NbZr$_2$HfO$_8$ [No. 121] by PET-OMat-S (machine-learned potential) (remark: without LO-TO splitting) -> highest-frequency Γ mode without LO–TO splitting 662 cm-1
MgZn3O4 [P-4m2] by MACE-MPA-0 (machine-learned potential) (remark: without LO-TO splitting) -> highest-frequency Γ mode without LO–TO splitting 568 cm-1
ordered AlAs$_{0.5}$Sb$_{0.5}$ [No. 156] by revPBE (remark: without LO-TO splitting) -> highest-frequency Γ mode without LO–TO splitting 340 cm-1
germanium(II) sulfide (GeS) [No. 160], -1.5% isotropic strain within the (0001) plane by RPBE (remark: doubtful: it relaxed to a cell whose proportions differ from the given one's by over 8%; without LO-TO splitting) -> highest-frequency Γ mode without LO–TO splitting 241 cm-1
CuMo [No. 129], at the lattice parameters of TiCu by PET-OMat-S (machine-learned potential) (remark: without LO-TO splitting) -> highest-frequency Γ mode without LO–TO splitting 256 cm-1
ordered Ge$_{0.125}$Si$_{0.875}$ [No. 215], -2.25% isotropic strain within the (001) plane by SCAN (remark: without LO-TO splitting) -> highest-frequency Γ mode without LO–TO splitting 525 cm-1
GaInS$_3$ [No. 161] by GGA-PBE (remark: without LO-TO splitting) -> highest-frequency Γ mode without LO–TO splitting 331 cm-1
rutile nickel difluoride by GGA-PBEsol (remark: without LO-TO splitting) -> highest-frequency Γ mode without LO–TO splitting 494 cm-1
Al$_3$PdLa [No. 107] by GGA-PBE (remark: without LO-TO splitting) -> highest-frequency Γ mode without LO–TO splitting 313 cm-1
SnNbGe2 [P-4m2] by GGA-PBEsol (remark: without LO-TO splitting) -> highest-frequency Γ mode without LO–TO splitting 271 cm-1
alpha-elemental tin [No. 227] by GFN1-xTB (tight binding) (remark: without LO-TO splitting) -> highest-frequency Γ mode without LO–TO splitting 214 cm-1; vs measured: Sn (diamond cubic (alpha-Sn), Fd-3m): highest zone-centre phonon = 198 cm⁻¹ (film, 300 K, Raman spectroscopy)
ordered AlP$_{0.6}$As$_{0.4}$ [No. 119] by GGA-PBEsol (remark: without LO-TO splitting) -> highest-frequency Γ mode without LO–TO splitting 457 cm-1
TaS2, sheet, +0.8% biaxial strain in its plane by BLYP (remark: without LO-TO splitting) -> highest-frequency Γ mode without LO–TO splitting 345 cm-1
SrAs$_2$O$_6$ [No. 162] by GGA-PBE (remark: without LO-TO splitting) -> highest-frequency Γ mode without LO–TO splitting 703 cm-1
CuAlTi2O6 [R3], -2% uniaxial strain along [1-100] by GGA-PBE (remark: without LO-TO splitting) -> highest-frequency Γ mode without LO–TO splitting 700 cm-1
Al$_2$CoCu [No. 139] by PET-OMat-S (machine-learned potential) (remark: without LO-TO splitting) -> highest-frequency Γ mode without LO–TO splitting 341 cm-1